Computed values

LDA gives rhombohedral potassium niobate [R3m] (initial symmetry: Cc (No. 9)) (remark: doubtful: it includes the strain energy of another functional's geometry) a formation energy of -2.9 eV per atom. Experiment gives KNbO3 (orthorhombic perovskite, Amm2) a formation enthalpy of -1336 kJ/mol, or -2.769 eV/atom (powder, 298 K, oxide melt solution calorimetry with thermochemical cycle).
PBE predicts that Cs₂BaGeI₆ [P4/mmm] (under an applied pressure of 1.5 GPa) has a volume of 49 Å³ per atom.
WC predicts that 4H-silicon carbide (ε_biax = +1.2% in the (0001) plane) has an energy relative to the unstrained cell of 4.804 meV/atom and a mean in-plane stress, positive in tension of 6.848 GPa.
PET-MAD-S 1.6 (machine-learned potential) gives AuCuSn2 [P-3m1] (+1.6% biaxial strain in the (0001) plane) an energy relative to the unstrained cell of 4.592 meV/atom and a mean in-plane stress, positive in tension of 2.204 GPa.
PBEsol predicts that rhombohedral bismuth ferrite (ε_biax = +3.6% in the (0001) plane) (remark: doubtful) has a mean electron effective mass of 3.22 electron masses.
PBE predicts that HfSi₃O₈ [C2/m] (lattice parameters set to GeSi₃O₈ values) has a calculated smallest direct gap of 3.653 eV.
PBEsol predicts that Cs₄MnAs₂Cl₁₂ [R-3m] ([1-100] axis strained uniaxially by -0.75%) has a volume of 28 Å³ per atom.
PBE gives rock salt magnesium selenide a hole mass (harmonic mean over directions) of 0.347 m_e.
PBE+U gives BaCuCoF7 [C2] a lattice constant a of 10.78 Å, a lattice constant b of 9.981 Å, a lattice constant c of 5.781 Å and a β of the conventional cell of 117.3 °.
r2SCAN predicts that Ca₂TiSnO₆ [P4/mmm] (remark: doubtful) has a mean electron effective mass of 1.87 electron masses.
PBEsol gives FeCo₂NiB₄ [Pm] (ε_biax = -1% in the (010) plane) a calculated band gap of 0.0 eV.
PBE predicts that Al₂SiO₅ [Pnma] (lattice parameters set to Ga₂SiO₅ values) has a mean distance to the nearest neighbour of 1.719 Å and a mean distance from the Al site to its first shell of neighbours of 1.932 Å.
PET-OMAD-S (machine-learned potential) gives Ba₃Al₂Si₂ [Immm] a volume of 30 Å³ per atom. Measurements on Ba3Al2Si2 (Immm) find a volume of 29.86 Å³/atom (diffraction).
r2SCAN0 gives HZO [P-4m2] ([100] axis strained uniaxially by +2%) a calculated band gap of 6.9 eV.
r2SCAN gives LaPbAlNbO₆ [F-43m] a volume of 12 Å³ per atom.
PBEsol predicts that PtAl4 [Ccce] has a density of 5.785 g/cm³, a mean distance to the nearest neighbour of 2.537 Å, a lattice constant b of 11.54 Å and a mean distance from the Pt site to its 8 nearest neighbours of 2.555 Å.